Q: What does SevenNet-l3i5+D3(BJ) (machine-learned potential) give for PbGeBr6 in P312, no. 149 (remark: without LO-TO splitting)?
A: The top zone-centre optical mode is 217 cm⁻¹.

Task: estimate the PET-OMat-S (machine-learned potential) result for CoSi in Pmmn, no. 59 (remark: without LO-TO splitting).
Answer: top zone-centre optical mode 384 cm⁻¹
In experiments on CoSi (P213), the highest zone-centre phonon is 420 cm⁻¹ (single crystal, infrared reflectivity).

Task: estimate the PBE+D3(BJ) result for α-MgCl2 in R-3m (remark: without LO-TO splitting).
Answer: top zone-centre optical mode 348 cm⁻¹

Q: What does PBE give for InScO3 in P63/mmc, no. 194 (remark: without LO-TO splitting)?
A: The top zone-centre optical mode is 612 cm⁻¹.